VAgLa4O8 in Cmmm, No. 65 was studied in PBE+U, where its volume per atom equals 15.2 Å³ per atom. Within PBE+D3(BJ), MoWTe4 in P21/m, No. 11 (-1.6% biaxial strain in the (001) plane) is found to have a D(E) averaged from about 0.4 eV below to about 0.4 eV above EF of 0.315 states/eV per atom, an E_strain of 5.662 meV per atom and a mean in-plane stress σ∥ (positive = tensile) of -2.186 GPa. La3Ni8Sn4 in P63mc was studied in PBE, where its magnetization M equals 0.00 μ_B/atom. TiSiC2 in R3m, No. 160 was studied in PET-OMAD-S (machine-learned potential), where its volume per atom equals 12.2 Å³ per atom. A sheet of HfZrS2Se2 (+2% biaxial strain in its plane) was studied in PBEsol, where its VBM depth below vacuum equals 6.04 eV. Within rev-vdW-DF2, WMoSe4 in P-6m2, No. 187 is found to have a ΔEf of -0.62 eV per atom. Within LDA, Sn2LaRbO6 in I-42m, No. 121 is found to have a me* of 0.33 m0. HfGe2Si3N8 in Pm, No. 6 (-0.8% biaxial strain in the (100) plane) was studied in PBEsol, where its E_strain equals 1.482 meV per atom and its mean in-plane stress σ∥ (positive = tensile) equals -2.505 GPa. Measurements on unstrained IrO2 (P42/mnm) find a volume of 10.68 Å³/atom (diffraction). iridium dioxide in P42/mnm, No. 136 (-1% uniaxial strain along [001]) was studied in PBE, where its volume per atom equals 10.9 Å³ per atom. Ta2WCo9 in R3m was studied in WC, where its D(E) averaged from about 0.4 eV below to about 0.4 eV above EF equals 0.971 states/eV per atom. MgYAuSn in F-43m was studied in LDA (remark: doubtful: it includes the strain energy of another functional's geometry), where its ΔEf equals -0.63 eV per atom. Measurements on unstrained MnSi (cubic B20, P213) find an ordered moment of 0.4 μB (for Mn, 0 K). FeSi-type manganese silicide (-1.5% biaxial strain in the (001) plane) was studied in PBE, where its D(E) averaged from about 0.2 eV below to about 0.2 eV above EF equals 0.624 states/eV per atom, its spin polarisation near the Fermi level equals -48.21 %, its largest local spin magnetic moment μ_spin equals 0.990 μB and its mean in-plane stress σ∥ (positive = tensile) equals -6.992 GPa. Within GFN1-xTB (tight binding), SiGe in P-6m2, No. 187 (+0.8% biaxial strain in the (10-10) plane) is found to have a volume per atom of 23.3 Å³ per atom. Within r²SCAN, silver cobaltite in R-3m, No. 166 (on the lattice of NaCoO2) is found to have an average distance from each atom to its closest neighbor of 2.012 angstrom and a mean Ag-site bond distance (CN = 6) of 2.356 angstrom. Within PET-OMAD-S (machine-learned potential), Pb2AlPtLa2 in Imm2, No. 44 is found to have a frequency of the lowest Γ-point optical mode (negative values denote imaginary frequencies) of -76.53 cm⁻¹. Within PBE, TiZrSr2O6 in P4/mmm, No. 123 is found to have a ΔEf of -3.20 eV per atom. AlFeBi2O6 in P4/mmm, No. 123 was studied in PBEsol (remark: doubtful), where its largest local spin magnetic moment μ_spin equals 2.028 μB. Within PBE, MgIrAs2 in R3m (at 4.5 GPa) is found to have a relative change in volume ΔV/V0 of -5.522 %. Heusler SnNi2Mn in Fm-3m, No. 225 was studied in LDA, where its D(E) averaged from about 0.2 eV below to about 0.2 eV above EF equals 0.628 states/eV per atom, its mean magnitude of the group velocity on the Fermi surface equals 4.538 10⁵ m/s, its spin polarisation near the Fermi level equals -27.30 % and its largest local spin magnetic moment μ_spin equals 3.677 μB. In2La in Imma, No. 74 was studied in optB88-vdW, where its D(E) averaged from about 0.2 eV below to about 0.2 eV above EF equals 0.758 states/eV per atom. Ge2Si in Pmn21 was studied in PBE, where its ΔEf equals 0.04 eV per atom. Within r²SCAN, FeV3Sr6O14 in Amm2, No. 38 is found to have a magnetization M of 0.29 μ_B/atom. GaInCu2O4 in Pmma, No. 51 was studied in HSE06, where its calculated minimum vertical band gap equals 1.800 eV. ZnAl2Se4 in Aem2 was studied in PBE, where its E − E(I-4 ordering) equals 14.47 meV per atom. Within PBEsol, SnZnCu2SSe3 in Cm, No. 8 (+1% biaxial strain in the (001) plane) is found to have an E_strain of 0.900 meV per atom and a mean in-plane stress σ∥ (positive = tensile) of 0.711 GPa. Within r²SCAN, ZrTi5N4O6 in Cm (+1% biaxial strain in the (001) plane) is found to have a calculated E_gap of 1.98 eV. MoHfN2 in P-6, No. 174 (+1% uniaxial strain along [0001]) was studied in PBEsol, where its volume per atom equals 11.4 Å³ per atom. Within optB86b-vdW, SbVS4 in P63/mmc, No. 194 is found to have a magnetization M of 0.15 μ_B/atom. Au2ThGe2 in P4/nmm, No. 129 was studied in SevenNet-0 (machine-learned potential) (remark: doubtful: it relaxed to a cell whose proportions differ from the given one's by over 8%), where its c11 equals 125.3 GPa, its c12 equals 106.3 GPa, its c13 equals 107.2 GPa, its c33 equals 135.0 GPa and its c44 equals -14.89 GPa. GeBiSb3Te7 in P3m1 was studied in rev-vdW-DF2, where its lattice parameter a equals 4.327 angstrom, its c-axis lattice parameter equals 23.67 angstrom, its crystallographic density Dx equals 6.664 g/cc and its average distance from each atom to its closest neighbor equals 3.043 angstrom. Cd3SSeTe in P3m1, No. 156 was studied in Stillinger-Weber (force field), where its GH equals 27.50 GPa, its polycrystalline Young's modulus (Hill) equals 69.72 GPa, its c11 equals 85.93 GPa, its c12 equals 31.06 GPa, its c13 equals 30.03 GPa and its c33 equals 96.82 GPa. Within revPBE+D3, InAl2As3 in P3m1 is found to have a calculated minimum vertical band gap of 0.871 eV.